DFT results

r2SCAN, on the structure from r2SCAN, of the electrons alone, at long wavelengths gives Tc5ZnGa3Si6 (No. 9) a refractive index in r2SCAN of 4.918 and a birefringence in r2SCAN of 0.678.
r2SCAN+rVV10 predicts that AlF3 (P6/mmm) has a density of 2.79 g/cm³, an energy above competing phases of 22 meV/atom and a cohesive energy of 5.49 eV/atom. As measured, AlF3 (R-3c) has a density of 3.07 g/cm³ (288 to 298 K) and a cohesive energy of 2067.5 kJ/mol (298.15 K, enthalpy of atomisation at 298 K).
DFT (r2SCAN) predicts that LuZn2In (No. 225) has a formation energy of -0.25 eV/atom.
hybrid DFT (HSE06) gives delafossite CuRhO2 (No. 166) a theoretical band gap of 2.25 eV. Experiment gives CuRhO2 (R-3m) a band gap of 1.9 eV (3-layer polytype, powder, absorption edge in diffuse reflectance).
r2SCAN+D4 gives LiCd2Br2Cl3 (P3m1) a density of 4.00 g/cm³ and an energy above competing phases of 33 meV/atom.
PBE+D3 predicts that antimony selenoiodide (No. 62) has a volume of 30.8 Å³/atom. Experiment gives SbSeI (Pnma) a volume of 31.15 Å³/atom (diffraction).
DFT (r2SCAN) gives CuPaCl6 (No. 148) a formation energy of -1.74 eV/atom.
hybrid DFT (HSE06) predicts that CsGaTe2 (C2/c) has a theoretical least direct gap of 2.38 eV.
DFT-LDA gives Sr2(BH4)I3 (No. 6) a density of 4.01 g/cm³.
r2SCAN+rVV10 predicts that Cs2Mo3As3 (P-6m2) (species: O2) has an energy given off on taking up O2 of 7.32 eV per molecule and a mass that the first step takes up as O2 of 5.2 %.
DFT-LDA gives PdTe3Se2 (No. 164) a net magnetic moment of 0.00 μB/atom.
DFT (r2SCAN) gives Ca5N (No. 164) a net magnetic moment of 0.00 μB/atom.
at 2090 nm, r2SCAN carried to HSE06's gap by Miller's rule predicts that LiLaSiS4 (Ama2) (wavelength: 2090) has a largest phase-matched effective d at 2090 nm of 6.01 pm/V, a phase-matched d²/n³ at 2090 nm of 3.32 pm²/V², a powder's d at 2090 nm of 5.96 pm/V and a largest d for like polarisations at 2090 nm of 9.45 pm/V.
Boltzmann equation in PET-OMat, on a structure that the potential relaxed and DFT didn't predicts that Cu2AuVS4 (No. 111) (temperature: 300) has a mean lattice thermal conductivity at 300 K by the Boltzmann equation in a learned potential of 1.94 W/(m K), a lattice thermal conductivity in its best direction at 300 K by the Boltzmann equation in a learned potential of 2.11 W/(m K), a lattice thermal conductivity in its worst direction at 300 K by the Boltzmann equation in a learned potential of 1.60 W/(m K), a ratio of the best direction's lattice thermal conductivity to the worst's at 300 K by the Boltzmann equation in a learned potential of 1.32, a mean lattice thermal conductivity with one isotope of each element at 300 K by the Boltzmann equation in a learned potential of 1.95 W/(m K) and a mean width of the phonons, as a share of their frequency, at 300 K by the Boltzmann equation in a learned potential of 4.6 %.
DFT (r2SCAN) predicts that Cs2AlAs3O12 (R-3m) has a volume of 12.7 Å³/atom.
r2SCAN+rVV10 predicts that NaCa4TlN2 (No. 187) has a volume of 24.8 Å³/atom.